Calculated properties

SnGe7C4 (C2, monoclinic) by DFT (r2SCAN) -> mean atomic volume 16 Å³ per atom
Zn2As2O7 (C2/c) by DFT (PBEsol) -> mean atomic volume 12 Å³ per atom
Cs2AlF5 (P4/mmm) by DFT (r2SCAN) -> mean atomic volume 21 Å³ per atom [experiment: Cs2AlF5 (Pmn21): volume = 19.29 Å³/atom (295 K, diffraction)]
L12 PtCu3, biaxial ε_∥ = -1.2%, (001) plane by SevenNet-0 (machine-learned potential) -> mean atomic volume 13 Å³ per atom
CaCu4P2 (R-3m, rhombohedral) by HISS -> mean atomic volume 15 Å³ per atom
CuInSiS4 (I-4, tetragonal) by MS0 -> mean atomic volume 22 Å³ per atom
BaHOBr (P3m1, trigonal) by DFT (r2SCAN) -> mean atomic volume 22 Å³ per atom
Mg5ZnTe6 (P-31m, trigonal) by SG4 -> mean atomic volume 25 Å³ per atom
Ta3W2Nb (Cmm2, orthorhombic) by hybrid DFT (HSE06) -> mean atomic volume 17 Å³ per atom
YNi3Ag2 (P6/mmm) by DFT-LDA -> mean atomic volume 15 Å³ per atom
MgWPt2 (P4/mmm, tetragonal) by DFT (r2SCAN) -> mean atomic volume 15 Å³ per atom
Ca6HfO8 (Fm-3m) by MACE-MPA-0 (machine-learned potential) -> mean atomic volume 15 Å³ per atom